{"compound": "ordered W₀.₅Mo₀.₅S₂", "space_group": "No. 8", "method": "HSE06@PBE", "computed minimum direct energy gap [eV]": 2.079, "measured": "W0.5Mo0.5S2 (alloy, P63/mmc): smallest direct gap 1.92 eV (80 K, reflectance)"}
{"compound": "ordered SrZr₀.₅Ti₀.₅O₃", "space_group": "No. 87", "system": "(100) face, 5.6 Å thick film", "method": "GGA-PBE", "computed minimum direct energy gap [eV]": 3.668}